HSE03 predicts that Ir2MgAl [P4/mmm] has a lowest optical phonon at the zone centre (negative if imaginary) of 120.0 cm⁻¹.
PET-OMat-S (machine-learned potential) predicts that orthorhombic molybdenum monoboride (biaxial ε$_∥$ = +1%, (010) plane) has a lowest optical phonon at the zone centre (negative if imaginary) of 202.4 cm⁻¹.
HISS gives Ni$_3$SnN [Pm-3m] (biaxial ε$_∥$ = -1.5%, (111) plane) a lowest optical phonon at the zone centre (negative if imaginary) of 81.07 cm⁻¹.
r2SCAN+D3(BJ) predicts that Ca$_4$Cl$_3$FAt$_4$ [I-42m] has a lowest optical phonon at the zone centre (negative if imaginary) of -57.15 cm⁻¹.
PBEsol predicts that CaGeO3 perovskite [Pnma] (-2.25% biaxial strain in the (100) plane) has a lowest optical phonon at the zone centre (negative if imaginary) of 147.0 cm⁻¹, a mean electronic relative permittivity of 4.453 and a long-wavelength refractive index (mean over directions) of 2.110.
MACE-MPA-0 (machine-learned potential) gives MgPdGa [I4mm] a lowest optical phonon at the zone centre (negative if imaginary) of 130.4 cm⁻¹.
PBEsol predicts that YHfZr2 [P4/mmm] has a lowest optical phonon at the zone centre (negative if imaginary) of 83.03 cm⁻¹.
MACE-MPA-0 (machine-learned potential) gives Ge$_3$N$_2$O$_3$ [Cmcm] a lowest optical phonon at the zone centre (negative if imaginary) of 52.02 cm⁻¹.
PBEsol gives Heusler ZrNi$_2$In a lowest optical phonon at the zone centre (negative if imaginary) of 105.2 cm⁻¹.
r2SCAN gives Ti2TaZn [P4/mmm] a lowest optical phonon at the zone centre (negative if imaginary) of 130.7 cm⁻¹.
rev-vdW-DF2 predicts that 2H-MoTe2 [P63/mmc] (-1% uniaxial strain along [11-20]) has a lowest optical phonon at the zone centre (negative if imaginary) of 24.53 cm⁻¹, a mean lattice thermal conductivity at 300 K of 15.98 W/(m K), a lattice thermal conductivity across the c axis at 300 K of 22.80 W/(m K) and a mean lattice thermal conductivity at 300 K with a single isotope of each element of 16.97 W/(m K). When unstrained MoTe2 (P63/mmc) is measured, the thermal conductivity is 19 W/(m K) (single crystal, in the basal plane, 300 K, beam-offset TDTR).
r2SCAN predicts that Zn2HgGe3As6 [C2] has a lowest optical phonon at the zone centre (negative if imaginary) of 42.37 cm⁻¹.